Calculated properties

Within r2SCAN meta-GGA, Ti4Ta3Hg2B12 in P-3m1 is found to have a cell volume per atom of 10 Å3/atom.
Within r2SCAN meta-GGA, Ge$_{2}$OsSi$_{10}$Th$_{3}$Y$_{4}$ in No. 6 is found to have a K$_{0}$ of 100 GPa.
Within HSE06 hybrid DFT, Be$_{4}$La$_{3}$Mg$_{2}$N$_{12}$P$_{3}$ in No. 5 is found to have a calculated bandgap of 3.7 eV.
Within r2SCAN meta-GGA, Ca$_{7}$F$_{2}$H$_{12}$ in No. 12 is found to have a calculated bandgap of 1.8 eV.
Within r2SCAN meta-GGA, the HfN$_{3}$Sm$_{2}$(10$\bar{1}$2) surface in No. 164 is found to have a r2SCAN molecular adsorption energy of NH$_{3}$ of -0.76 eV.
Within r2SCAN meta-GGA, Au$_{3}$Pd$_{2}$Pt$_{4}$ in No. 12 is found to have a total magnetic moment per atom of 0.0 Bohr magnetons per atom.
the Be$_{3}$O$_{4}$Sr(10$\bar{1}$3) surface in No. 190 was studied in r2SCAN meta-GGA, where its surface energy equals 1.4 J m-2.
Pt$_{7}$RhTa$_{4}$ in No. 5 was studied in r2SCAN meta-GGA, where its E$_{f}$ equals -0.8 eV per atom.
Within HSE06 hybrid DFT, O$_{6}$ThTi$_{2}$ in No. 15 (nonmagnetic calculation) is found to have an E$_{f}$ of -3.5 eV per atom. When O6ThTi2 (monoclinic (thorutite), C2/m) is measured, the formation enthalpy is -3095 kJ/mol (298 K).
Within r2SCAN meta-GGA, the (111) surface of Sc3GaO6 in Ia-3 is found to have a surface energy of 1.0 J m-2.
Within r2SCAN meta-GGA, the Al$_{2}$Co$_{2}$Ge(01$\bar{1}$1) surface in No. 164 is found to have an adsorption energy E$_{ads}$ of H at the r2SCAN level of -0.72 eV, an adsorption energy E$_{ads}$ of N at the r2SCAN level of -0.52 eV and a hydrogen adsorption energy minus nitrogen adsorption energy with the r2SCAN meta-GGA functional of -0.20 eV.
Within HSE06 hybrid DFT, NaO$_{4}$ScSn in No. 26 is found to have a calculated minimum direct band gap of 4.62 eV.
Br$_{4}$Li$_{2}$Pd in No. 64 was studied in r2SCAN+rVV10, where its crystal density equals 4.56 g/cc, its signed distance to the hull of all other phases (positive above) equals 9 meV atom⁻¹ and its cohesion energy equals 3.10 eV per atom.
half-Heusler NiSnTi was studied in r2SCAN meta-GGA, where its shear elastic modulus equals 77 GPa and its elastic modulus equals 194 GPa. As measured, it has a shear modulus of 67.5 GPa (half-Heusler, isotropic polycrystal, printed as c44, RUS) and a Young's modulus of 171.6 GPa.
Interstitial H in CuAlTe2 in Pna21 was studied in the study of a defect in HSE06 (with r2SCAN's lattice and size correction), where its HSE06 donor ionization energy equals 1.71 eV, its acceptor transition level of the defect above the valence band maximum (HSE06) equals 0.51 eV, its HSE06 energy separation between the deepest defect level and the nearest band edge equals 0.51 eV and its HSE06 ΔE$_{form}$(H_i, q = +1) at the top of the valence band with the chemical potential taken from H$_{2}$ gas equals 1.45 eV.
the Mg$_{2}$N$_{5}$Zr$_{3}$(110) surface in No. 139 was studied in DFT (PBEsol), where its surface energy equals 1.4 J m-2.
Within r2SCAN, against HSE06's band edges, the Na$_\text{Sr}$ defect in GeO$_{4}$Sr$_{2}$ in No. 139 is found to have a defect donor level below the conduction band edge of 4.04 eV, an acceptor ionization energy ΔE$_{A}$ from the valence band edge of 0.84 eV and a min(E$_{T}$ − E$_{V}$, E$_{C}$ − E$_{T}$) for the deepest defect level of 0.84 eV.
CaLi$_{3}$LuN$_{4}$Si in No. 12 was studied in r2SCAN meta-GGA, where its E$_{f}$ equals -1.2 eV per atom.
La6SiTe5 in P-3m1 was studied in r2SCAN+D4, where its cell volume per atom equals 33 Å3/atom.
Within r2SCAN meta-GGA, Ni$_{6}$SnW in No. 59 is found to have an E$_{f}$ of -0.1 eV per atom.
Within r2SCAN meta-GGA, the (0001) surface of Mg2Ti3N2 in P63/mmc is found to have a r2SCAN molecular adsorption energy of H$_{2}$O of -0.38 eV.
The neutral V$_\text{O}$ defect in Al$_{7}$AsCaCdMn$_{11}$O$_{48}$Si$_{11}$ in No. 1 (O-rich conditions) was studied in r2SCAN+U, where its defect formation energy equals 2.5 eV.
ClEr$_{3}$O$_{3}$Se in No. 166 was studied in r2SCAN+rVV10 (remark: 4f moments left out), where its total magnetic moment per atom equals 0.0 Bohr magnetons per atom.
The (111) surface of Er4Os7Ge6 in Im-3m was studied in RPBE, where its ΔE$_{ads}$ of undissociated N$_{2}$ at the RPBE level equals -0.35 eV.